With MS2, we obtain for spinel ZnCr2S4 (remark: without LO-TO splitting) an ω_max(Γ) of 395 cm⁻¹.
With r²SCAN0, we obtain for zincblende AlAs a Debye temperature (Θ_D) of 417 K. When it is measured, the Debye temperature is 416 K (single crystal).
With PET-OMATPES (a learned potential that was trained on r²SCAN), at its own relaxed structure and not DFT's, we obtain for ZrPt (Cmcm) a formation enthalpy of -1.21 eV/atom. When it is measured, the formation enthalpy is -190 kJ/mol.
With rVV10, we obtain for beta-Ge3N4 (P6_3/m) a formation enthalpy of -0.01 eV/atom. When Ge3N4 (phase not stated) is measured, the formation enthalpy is -65.3 kJ/mol (298 K).
With r²SCAN+D4, we obtain for ordered In0.5Al0.5P (I-42d) a calculated band gap E_g of 1.98 eV. Experimentally, In0.5Al0.5P (zincblende random alloy, F-43m) has a smallest direct gap of 2.6 eV (film, low-temperature optical absorption).
Calculations on alpha-NaFeO2-type KBiSe2 (on the r2SCAN+rVV10 structure) with r²SCANh yield a calculated minimum vertical gap between the valence and conduction bands of 2.25 eV. Experiment gives KBiSe2 (alloy, Fm-3m) a band gap of 0.84 eV (diffuse reflectance).
Calculations on BaCuSeF (P4/nmm) with LAK yield an atomic volume of 21.3 Å³/atom.
With r²SCAN, we obtain for cubic Cs2SnBr6 an atomic volume of 36.8 Å³/atom.